hybrid DFT (HSE06) predicts that Nb5Cr (space group Cmmm) (at 20 GPa) has a lowest optical phonon at the zone centre (negative if imaginary) of 131.5 cm⁻¹.

DFT (r2SCAN) predicts that In4PAs2Sb (space group I-4) has an energy of formation of -0.33 eV per atom.

PET-MAD-S 1.6 (machine-learned potential) predicts that ZrAl2Si (space group Cmcm) has a lowest optical phonon at the zone centre (negative if imaginary) of 103.5 cm⁻¹.

DFT (r2SCAN) gives anti-Ruddlesden-Popper Ca4Sb2O (space group I4/mmm) (remark: without LO-TO splitting) a top optical phonon of 343 cm⁻¹.

hybrid DFT (HSE06) gives In5P2As3 (space group I-4m2) a calculated smallest direct gap of 0.721 eV and a hole mass (harmonic mean over directions) of 0.115 m_e. Measurements on In5P2As3 (alloy, F-43m) find a band gap of 0.79 eV (film, 77 K, photoluminescence).

SCAN gives Pt5InAs (space group P4/mmm) a density of states within about 0.2 eV of the Fermi level of 0.190 states/eV per atom.

SCAN predicts that CsLiZnO2 (space group I-4m2) has a calculated band gap of 3.04 eV.

DFT (PBEsol) predicts that Fe3MoAl2 (space group P3m1) has an energy of formation of -0.14 eV per atom.

rSCAN predicts that Zr2AuZn (space group P4mm) (remark: doubtful: it includes the strain energy of another functional's geometry) has an energy of formation of -0.38 eV per atom.

DFT (r2SCAN) predicts that CoPt8 (space group I4/mmm) has a lattice constant a of 8.307 Å, a lattice constant c of 3.898 Å, a density of 20.00 g/cm³, a mean distance to the nearest neighbour of 2.717 Å, a shortest distance from Co to its first shell of neighbours of 2.728 Å and a longest distance from Co to its first shell of neighbours of 2.732 Å.

DFT (r2SCAN) predicts that TiNb3Co4Ni2Al2 (space group Cm) has a calculated band gap of 0.00 eV.

DFT (PBEsol) predicts that WTaGeSi3 (space group Cm) has a lowest optical phonon at the zone centre (negative if imaginary) of 139.5 cm⁻¹, an electron-phonon coupling constant λ of 0.228 and an electrons' mean free path at 300 K of 13.71 nm.

hybrid DFT (HSE06) gives AlInTeS5 (space group P1) (on the lattice of InGaTeS5) a lowest optical phonon at the zone centre (negative if imaginary) of 33.71 cm⁻¹.

PET-OMAD-S (machine-learned potential) gives Na8Se3S (space group Pm-3m) a volume of 25.2 Å³ per atom.

rev-vdW-DF2 gives AlB3N4 (space group Cm) a calculated band gap of 2.60 eV.

SevenNet-0 (machine-learned potential) gives Be2ZnCd3Te6 (space group P1) a shear modulus (Hill average) of 12.38 GPa, a Young's modulus (Hill average) of 33.71 GPa, a highest zone-centre vibration of the computed cell of 415.8 cm⁻¹, an energy of mixing from BeCd2Te3 and BeZn2Te3 in the Cc structure of 2.369 meV/atom, a Poisson's ratio (Hill average) of 0.361 and a longitudinal speed of sound in a polycrystal of 3.225 km/s.